Calculated properties

Formula; Symmetry; Case; observed; Method; Remark; Atomic volume [Å³ per atom]
tiemannite (mercury(II) selenide); -; (111) biaxial strain, ε = -1%; unstrained HgSe (F-43m): volume = 28.07 Å³/atom (diffraction); SCAN; -; 28.8
BaB2HfO6; R-3, No. 148; under uniaxial strain of +1% in the [11-20] direction; unstrained BaB2HfO6 (R3c): volume = 13.00 Å³/atom (295 K, diffraction); DFT-PBEsol; -; 12.9
Ca4Pd4LiZn; C2/m, No. 12; -; -; DFT-r2SCAN; -; 21.4
Pt2Au; I4/mmm, No. 139; -; -; OFR2; -; 15.8
Ti2AgNiAl2; P-6m2, No. 187; -; -; OFR2; -; 14.9
rock-salt baria; -; (001) biaxial strain, ε = -1%; -; rigid-ion Morse (force field); -; 20.4
Li3UO4; I4/mmm, No. 139; under uniaxial strain of +3% in the [100] direction; -; DFT-PBEsol; -; 10.5
Rb2CdF2Cl2; I4/mmm, No. 139; at a pressure of 4.5 GPa; -; vdW-DF3-opt2; -; 21.1
PbSi7; R3; -; -; DFT-PBEsol; -; 19.7
Mo3Al5; Cmmm; -; -; DFT-PBEsol; -; 14.9
Sc4O; Pm-3m, No. 221; -; -; DFT-r2SCAN; -; 18.9
Ti2As; P-62m, No. 189; -; -; optB88-vdW; -; 16.1
Ni3In; P6_3/mmc, No. 194; (11-20) biaxial strain, ε = +4.5%; -; HISS; doubtful: the cell isn't fully relaxed; 14.6
ordered AlAs0.8Sb0.2; I-4m2, No. 119; under uniaxial strain of -0.5% in the [001] direction; -; DFT-r2SCAN; -; 24.1
InGa2Al2P5; Imm2, No. 44; -; -; DFT-PBEsol; -; 21.2
Pb7CdTe8; Pmmm, No. 47; -; -; DFT-PBEsol; -; 32.6
Mg2HgSTe2; Imm2, No. 44; -; -; mBEEF; -; 30.5
TaNb2Cr2Mo; Cmmm, No. 65; -; -; DFT-PBEsol; -; 15.1
wolframite-type ScTaO4; P2/c; +1.5% biaxial strain in the (010) plane; -; DFT-PBEsol; -; 11.7
elemental silicon; Ia-3, No. 206; (110) biaxial strain, ε = +1.5%; unstrained Si (Ia-3): volume = 18.26 Å³/atom (diffraction); DFT-PBEsol; -; 18.4
ordered CdS0.8Se0.2; R3m, No. 160; -; -; DFT-HSE06; -; 26.2
Mg3STe2; P-3m1, No. 164; (10-10) biaxial strain, ε = +2%; -; DFT-PBEsol; -; 23.5
MgYNiCu; F-43m, No. 216; -; -; DFT (LDA); -; 16.3
K2HgSiS3Se; Cm, No. 8; -; -; WC; -; 26.1
SnVS3Se; P3m1, No. 156; -; -; rVV10; -; 21.0
MgPt6Pd; Fm-3m, No. 225; -; -; WC; -; 15.0
titanium(IV) carbide; P-6m2, No. 187; -; TiC (Fm-3m): volume = 10.13 Å³/atom (diffraction); SCAN; -; 10.7
Mn2CoSn3; Cmmm, No. 65; -; -; HSEsol; -; 19.9
Be5Ti; P6/mmm, No. 191; -; -; PET-OMAD-S (machine-learned potential); -; 9.3
Cu2SiS2Te; Imm2, No. 44; at a pressure of 16 GPa; -; PET-OMat-S+D3(BJ) (machine-learned potential); -; 17.0
TaW2Ti2; I4/mmm, No. 139; -; -; DFT-PBEsol; -; 16.2
ZnAlGaSe3Te; P1, No. 1; -; -; DFT (LDA); -; 24.5